Calculated properties

We ran r²SCAN on TmAgGe [P-62m, hexagonal] and found that its shear modulus G is 60 GPa and its Young's modulus is 148 GPa.

When molybdic oxide [P63/m, hexagonal] is calculated with r2SCAN+U+rVV10, the mean atomic volume is 15.0 Å³ per atom. As measured, MoO3 (Pnma) has a volume of 12.68 Å³/atom (diffraction).

When Pd3Cu2 [I4/mmm, tetragonal] is calculated with r²SCAN, the total magnetic moment per atom is 0.00 Bohr magnetons per atom.

We ran r²SCAN on CsNb16V9Cr12Si6Te2 [P-6m2, hexagonal] and found that its calculated bandgap is 0.00 eV.

We ran HSE on Be3WN4 [Pmn21, orthorhombic] and found that its calculated direct band gap is 4.48 eV and its calculated energy gap including spin-orbit interaction is 4.09 eV.

We ran r²SCAN on RhPtP4 [P21/c, monoclinic] and found that its crystallographic density Dx is 7.56 g/cc, its energy relative to the most stable decomposition products is 79 meV/atom, its cohesive energy per atom is 4.80 eV atom⁻¹ and its density of states at the Fermi level is 0.39 per eV per atom.

When a gallium mononitride(11-20) slab [R-3, rhombohedral] is calculated with r²SCAN, the surface energy per unit area is 0.99 J m⁻².

When MgSb2S4 [Pnma, orthorhombic] is calculated with HSE, the formation enthalpy is -0.63 eV atom⁻¹.

When Fe3As2 [C2/m] is calculated with r²SCAN, the crystallographic density Dx is 7.65 g/cc, the energy relative to the most stable decomposition products is 63 meV/atom, the cohesive energy per atom is 3.97 eV atom⁻¹ and the density of states at the Fermi level is 0.44 per eV per atom.

We ran r2SCAN+rVV10 on Ba2H2Te [I4/mmm, tetragonal] and found that its total magnetic moment per atom is 0.00 Bohr magnetons per atom.

We ran r²SCAN on LiCu [Pm-3m, cubic] and found that its formation enthalpy is 0.09 eV atom⁻¹.

We ran HSE on Ag2Al6AsP3S4 [Pm] and found that its calculated bandgap is 2.83 eV.

When Mn2RuCu [P4/mmm, tetragonal] is calculated with r²SCAN, the crystallographic density Dx is 8.64 g/cc, the energy relative to the most stable decomposition products is -24 meV/atom, the cohesive energy per atom is 4.29 eV atom⁻¹ and the density of states at the Fermi level is 0.37 per eV per atom.

We ran r2SCAN+rVV10 on a Bi4TeSe5(01-12) slab [P-3m1, trigonal] and found that its surface energy per unit area is 0.42 J m⁻².

We ran r²SCAN on C54 niobium disilicide and found that its crystallographic density Dx is 5.62 g/cc, its energy relative to the most stable decomposition products is 25 meV/atom, its cohesive energy per atom is 5.77 eV atom⁻¹ and its density of states at the Fermi level is 0.26 per eV per atom. Experiment gives NbSi2 (hexagonal, P6222) a density of 5.69 g/cm³ (from X-rays).

We ran HSE on samarium orthoborate [C2/c, monoclinic] and found that its formation enthalpy is -3.19 eV atom⁻¹.

When the (10-10) surface of PdW2N3 [P-6m2] is calculated with GGA-PBEsol, the surface energy per unit area is 2.48 J m⁻².

When In3SbAs2 [Cmc21, orthorhombic] is calculated with r2SCAN+rVV10, the shear modulus G is 26 GPa and the Young's modulus is 67 GPa.

We ran r2SCAN+rVV10 on a CaAc2ZrTe6(11-2) slab [P21/c, monoclinic] and found that its valence band maximum below the vacuum level is 5.09 eV.

When a neutral La vacancy defect in LaPt2Si2 [P4/nmm, tetragonal] (La-rich) is calculated with r²SCAN, the formation enthalpy is 4.77 eV.

We ran r²SCAN on GdSiBO5 [P21/c, monoclinic] and found that its crystallographic density Dx is 5.31 g/cc, its energy relative to the most stable decomposition products is -2 meV/atom and its cohesive energy per atom is 6.84 eV atom⁻¹.

When Ca3Fe2Hf2SiO12 [I41/acd, tetragonal] is calculated with a search for hops corrected in HSE06 (with a learned potential, which alone relaxed some or all structures), the HSE06 diffusion barrier for interstitial hydrogen along the most favourable path is 0.89 eV.

We ran derived from HSE06, and from the study of a defect (r2SCAN, against HSE06's band edges) on H at an interstitial site in ZrTa2O7 [Cm, monoclinic] and found that its E_form(H⁺) at the H donor level is 1.69 eV.

We ran r2SCAN+rVV10 on AgCuMgSiTe4 [I-4, tetragonal] and found that its incompressibility is 51 GPa.

We ran DFT-LDA on the (0001) surface of Ti13Se12S14 [P-3m1] and found that its surface energy per unit area is 0.20 J m⁻².

We ran derived from HSE06, and from the study of a defect (r2SCAN, against HSE06's band edges, with one trapped carrier's self-interaction removed), and from the study of a defect (r2SCAN, against HSE06's band edges) on H at an interstitial site in calcium metaniobate [P21/c, monoclinic] and found that its E_form(H⁺) at the H donor level is 1.57 eV.

When Co5Si [P-3m1] is calculated with r²SCAN, the crystallographic density Dx is 8.22 g/cc, the energy relative to the most stable decomposition products is 21 meV/atom, the cohesive energy per atom is 4.86 eV atom⁻¹ and the density of states at the Fermi level is 0.83 per eV per atom.

We ran HSE on strontium manganese trioxide [Pnma, orthorhombic] and found that its calculated bandgap is 4.18 eV. Experimentally, SrMnO3 (4H hexagonal perovskite, P63/mmc) has a band gap of 2.5 eV (film, UV-Vis transmission).

When Mg15NiO16 [P42/mmc] is calculated with r2SCAN0, the formation enthalpy is -2.19 eV atom⁻¹.

When MgZn3Te4 [P-43m] is calculated with HSE06 with spin-orbit coupling, the HSE06 direct–fundamental gap difference including SOC is 0.00 eV and the SOC-induced band gap narrowing (HSE06) is 0.30 eV.

When a Ba2GaTaO6(210) slab [Fm-3m, cubic] is calculated with r²SCAN, the surface energy per unit area is 1.27 J m⁻².

When Mo3NH3 [R-3m] is calculated with BEEF-vdW, the formation enthalpy is 0.02 eV atom⁻¹.